Calculated properties

formula	space group	system	functional	remark	result	experiment
rhombohedral ordered Ge$_{1.5}$Si$_{1.5}$N$_{4}$	R-3m	+1% biaxial strain in the (0001) plane	RPBE	-	hole mass (harmonic mean over directions) 0.828 m_e	-
Nb3CN2	P-3m1	-	MACE-MPA-0 (machine-learned potential)	-	elastic constant C44 140.7 GPa; Poisson's ratio (Hill average) 0.377; longitudinal speed of sound in a polycrystal 7.421 km/s; transverse speed of sound in a polycrystal 3.299 km/s; elastic Debye temperature 496.3 K	-
SrZrO3	Pnma	+1.5% uniaxial strain along [010]	HSEsol	-	calculated band gap 5.26 eV	-
trigonal Mo3 Se3 Te5 Ti1	P3m1	-3% biaxial strain in the (0001) plane	rev-vdW-DF2	-	volume 22.8 Å³/atom	-
B1 ZnTe	-	-	MACE-MPA-0 (machine-learned potential)	-	volume 23.9 Å³/atom	ZnTe (F-43m): volume = 28.22 Å³/atom (diffraction)
trigonal Cd4 Mg1 S6 Zn1	P3m1	-	r²SCAN	-	electron effective mass 0.19 m_e	-
trigonal Au1 Cu1 Sn2	P-3m1	+1.2% uniaxial strain along [0001]	GGA-PBEsol	doubtful	mean transverse strain -0.369 %	-
hexagonal Gd1 Ni6 Pr2 Zn9	P6/mmm	-	PBE+U	-	lattice constant a 8.965 Å; lattice constant c 4.182 Å	-
trigonal C3 Ge1 Si2	P3m1	-	GGA-PBE	doubtful: it includes the strain energy of another functional's geometry	formation energy -0.03 eV/atom	-
tetragonal Ba2 Bi1 O6 Sc1	P4/mmm	-	PBE0	doubtful: the step to a band edge, which was taken from another method's bands, may not hold here	calculated smallest direct gap 1.003 eV	-
trigonal ordered Hf$_{0.5}$Zr$_{0.5}$S$_{2}$	P-3m1	+4.5% biaxial strain in the (0001) plane, other dimensions held	SevenNet-l3i5+D3(BJ) (machine-learned potential)	without LO-TO splitting	highest zone-center phonon 331 cm-1	-
trigonal Te	-	-	rSCAN	doubtful: it includes the strain energy of another functional's geometry	energy relative to the P3221 structure 0.01 meV/atom	-
Mn3NiN	P-4m2	-1.2% biaxial strain in the (001) plane	GGA-PBEsol	-	strain normal to the (001) plane 0.657 %	-
hexagonal Bi1 Co4 In1	P-6m2	-	GGA-PBEsol	-	magnetic moment 0.62 μB/atom	-
monoclinic Bi2 Nb1 S14 Sb1 Y4	C2/m	-	SevenNet-0 (machine-learned potential)	-	shear modulus (Hill average) 20.16 GPa; Young's modulus (Hill average) 54.74 GPa	-
monoclinic ordered Ba$_{0.5}$Sr$_{0.5}$Hf$_{0.5}$Ti$_{0.5}$O$_{3}$	Cm	-2% uniaxial strain along [001]	GGA-PBE	doubtful: the reference from which the result counts may be unsound	energy relative to the unstrained cell 4.408 meV/atom	-